Computed values

crystal  symmetry  case  method  remark  result  experiment
Zr₁₀NiSnSb₄  C2  neutral Ni_Zr (6-fold site), 32-atom host supercell  PBEsol  -  density of states within about 0.4 eV of the Fermi level 0.933 states/eV per atom  -
wolframite-type InVO4  P2/c  -  TM  -  theoretical widest gap near the Fermi level 1.797 eV; theoretical gap between filled and empty levels 1.797 eV  -
WMo₂Se₄Te₂  -  As_Se (site 2 of 4) in a sheet, 1/12 substitution  MS0  doubtful  work function 5.59 eV  -
MnCuO₂  I4₁22  -  PBEsol  -  volume 10.9 Å³ per atom  MnCuO2 (C2/m): volume 11.38 Å³/atom (diffraction)
Pd₆SnBi₂  Cm  Ga_Sn, 1/4 substitution  PBEsol  -  substitution energy 0.23 eV  -
FrLiPo  P4/nmm  -  PBEsol  -  lowest optical phonon at the zone centre (negative if imaginary) 35.51 cm⁻¹  -
BC8 elemental silicon  -  As_Si, 1/64 substitution  WC  doubtful: it includes the strain energy of another functional's geometry  substitution energy 0.35 eV  -
CaMg₂P₂O₈  P3̄  (101̄1) surface plane, 11.5 Å thick  BEEF-vdW  doubtful: it includes the strain energy of another functional's geometry  surface energy 0.62 J/m²  -
GdTlSe₂  R3̄m  (112̄0) surface plane, 4.1 Å thick  HSE06  -  largest spin moment on one atom 6.892 μB  -
K₄BeAs₂  R3̄m  neutral Be_As, 49-atom host supercell  PBEsol  -  net spin moment of the cell 3 μB; largest spin moment on one atom 0.365 μB  -
LaY₂Pd₉  P4/mmm  neutral V_Pd (site 1 of 4), 24-site supercell, all Δμ = 0 relative to the elemental phases  HSE06  doubtful: it includes the strain energy of another functional's geometry  formation energy 1.54 eV  -
Ga6N2P3As  P3m1  neutral As vacancy, 48-atom cell, from the pure elements  r²SCAN+D4  doubtful  formation energy 2.50 eV  -
AgCuIn₂S₄  I4̄2m  -  PET-OMat-S (machine-learned potential)  -  formation energy -0.47 eV per atom  -
SrAl₁₂  I4/mmm  neutral V_Sr, 52-atom host supercell  r²SCAN  -  density of states within about 0.4 eV of the Fermi level 0.386 states/eV per atom  -
LaIrZn  Pnma  neutral La vacancy, 24-atom cell, from the pure elements  rev-vdW-DF2  doubtful: it includes the strain energy of another functional's geometry  formation energy 3.91 eV  -
Li₂MnTeO₆  C2  (100) surface plane, 4.7 Å thick  r²SCAN  -  surface energy 1.03 J/m²  -
SrPt₂Zn₄  P4₂/mnm  neutral V_Pt, 28-atom host supercell  r²SCAN  -  mean outward shift of the defect site's first shell of neighbours -0.001 Å; largest shift of a host atom 0.105 Å  -
Co₅Pt₄Ni₄  I4/m  -  EAM (force field)  without LO-TO splitting  highest zone-center phonon 265 cm⁻¹  -
MgCuAs  P63mc  (11-20) surface, 8.2 Å film  mTASK  -  ionization energy 3.39 eV  -
TaN (tantalum(III) nitride)  P6̄2m  Ce_Ta (3-fold site), 1/18 substitution  mBEEF  doubtful: it includes the strain energy of another functional's geometry  substitution energy 1.05 eV  -
Ta₄Nb₃  P6/mmm  -  PBEsol  -  formation energy 0.15 eV per atom  -
Rb₂PdSe₂  Immm  neutral Pdᵢ, 35-site supercell, all Δμ = 0 relative to the elemental phases  HSE06  doubtful: it includes the strain energy of another functional's geometry  formation energy 1.06 eV  -
Ga₃Al₂N₃P₂  R3m  (112̄0) surface plane, 5.1 Å thick  r²SCAN+SOC  -  electron affinity 4.13 eV  -
Co2NiCu3  P3m1  -  r²SCAN  -  bulk modulus 183 GPa  -
NaAgC₂  P4/mmm  -  HSE06  -  elastic constant C44 3.51 GPa; Poisson's ratio (Hill average) 0.286  -
Fe₃Al₂B₂  Cmmm  -  r²SCAN  without LO-TO splitting  highest zone-center phonon 893 cm⁻¹  -
ScPt₂Zn  I4/mmm  neutral Sc_Pt, 32-site supercell, all Δμ = 0 relative to the elemental phases  r²SCAN  -  formation energy 1.62 eV  -
MgIr₂  P6₃/mmc  (101̄0) surface plane, 4.5 Å thick  r²SCAN  -  surface energy 1.99 J/m²  -
PbFCl-type CaFCl  -  neutral V_F, referenced to the elemental phases, 24 atoms per supercell, biaxial ε∥ = +1.2% in (001)  SevenNet-0 (machine-learned potential)  -  formation energy 5.47 eV  -
Pd8GaTe2  P-1  (010) surface, 12.0 Å film  PBEsol  -  work function 4.65 eV  -
Au12Ge  Im-3  -  PBEsol  -  volume 17.4 Å³ per atom  -
B2 cobalt monoaluminide  Pm3̄m  Si_Al, 1/16 substitution  PBEsol+DMFT  -  largest lasting moment of a d shell in the paramagnet 0.181 μB; largest instantaneous moment of a d shell 1.317 μB  -